Calculated properties

compound, symmetry, case, theory, remark, result, observed
PtSSe, P1, -, PBE+D3(BJ), -, electronic DOS in a window of about ±0.4 eV centered on the Fermi energy 0.190 states/eV per atom; energy per atom referenced to the C2/m atomic arrangement -2.289 meV atom⁻¹, -
NaBiTi2O6, C2/m, -, DFT (LDA), -, calculated E_gap 2.7 eV, "NaBiTi2O6 (alloy, R3c): band gap = 3.26 eV (diffuse reflectance)"
anatase TiO2, -, +2% biaxial strain in the (001) plane, PET-OMat-S (machine-learned potential), -, volume 12 Å3/atom, unstrained TiO2 (I41/amd): volume = 12.01 Å³/atom (diffraction)
ordered Ga0.25Al0.75N, P-43m, +2% biaxial strain in the (001) plane, PET-OMAD-S (machine-learned potential), -, volume 11 Å3/atom, -
LaYAl2O6, I-42m, +2% biaxial strain in the (100) plane, r2SCAN+D3(BJ), -, me* 0.64 m_e, -
TiTa, P3m1, at 3 GPa, DFT-PBE, -, electronic DOS in a window of about ±0.2 eV centered on the Fermi energy 1.397 states/eV per atom, -
MnFePd6, Fm-3m, -1.5% biaxial strain in the (001) plane, DFT-PBE, -, electronic DOS in a window of about ±0.2 eV centered on the Fermi energy 0.753 states/eV per atom; maximum local spin moment 3.735 μ_B, -
SnSb2O6, R3, R3 order with 45% unlike pairs, DFT-PBEsol, -, ΔEf -1.3 eV/atom, -
L21 Fe2CoGa, -, -, DFT-PBE, -, magnetic moment 1.5 Bohr magnetons per atom, saturation moment per atom = 1.27 μB (L2_1)
ordered Sn0.125Si0.875, P-43m, on the lattice of Si7Ge, DFT-r2SCAN, -, mean nearest-neighbour (NN) spacing 2.349 Å; mean bond length between the Sn site and its 4 nearest neighbours 2.482 Å, -
VMnP, P4/nmm, +2% biaxial strain in the (110) plane, DFT-PBE, -, relative change in the (110) interplanar spacing -0.885 %, -
SnGeSb2Se5, R3m, -, rev-vdW-DF2, -, volume 27 Å3/atom, -
Sr2AlNbO6, P4/mmm, +1.5% uniaxial strain along [100], DFT-r2SCAN, doubtful, directionally averaged hole effective mass (harmonic mean) 1.274 m_e, -
InAl2GaO6, R3, +3% biaxial strain in the (0001) plane, DFT-r2SCAN, -, static dielectric constant 14, -
ordered W0.5Mo0.5S2, -, "freestanding sheet, -0.75% uniaxial strain in its plane, at right angles to a shortest lattice vector", HSE06@PBE, -, electron affinity χ 3.6 eV, -
ZrSiC2, P6_3mc, -, PET-OMat-S (machine-learned potential), -, min. optical phonon freq. at Γ (imag. as negative) 62.37 1/cm, -
ordered W0.25Mo0.75Te2, Imm2, at 3 GPa, DFT-r2SCAN, doubtful, me* 0.45 m_e, -
Hg3S2Se, P3m1, -, Stillinger-Weber (force field), -, polycrystalline shear modulus in the Voigt-Reuss-Hill approximation 22.19 GPa; aggregate Young's modulus Y (VRH) 59.50 GPa; second-order elastic constant C11 94.98 GPa; second-order elastic constant C12 47.93 GPa; second-order elastic constant C13 44.20 GPa; second-order elastic constant C33 97.87 GPa, -
ZrAgSiAs, P4/nmm, -, SevenNet-l3i5 (machine-learned potential), -, min. optical phonon freq. at Γ (imag. as negative) 54.68 1/cm, -
beta-CuI, P-3m1, -, DFT-HSE06, -, calculated minimum direct band gap 2.937 eV, "CuI (sphalerite, F-43m): band gap = 2.95 eV (298 K, direct)"
Al4P3Bi, Amm2, -, DFT-PBE, -, "polycrystalline shear modulus in the Voigt-Reuss-Hill approximation 36.98 GPa; aggregate Young's modulus Y (VRH) 93.42 GPa; ν (Hill average) 0.263; longitudinal wave velocity of the polycrystalline aggregate 5.631 km/s; speed of sound (shear waves, polycrystal) 3.193 km/s; Debye temperature from elastic wave velocities 369.3 K", -
CoPd2Au2Cu, Pm, +1% biaxial strain in the (001) plane, DFT-PBE, -, volume 15 Å3/atom, -
PtPb4, P4/nbm, at 1.5 GPa, DFT-PBE, "doubtful: the k-mesh, or the interpolation on it, may be too coarse", electronic DOS in a window of about ±0.2 eV centered on the Fermi energy 0.488 states/eV per atom, -
HfTi2C3, P-3m1, -, DFT-PBE, -, ρλ figure of merit for c-axis transport 22.34 10⁻¹⁶ Ω m², -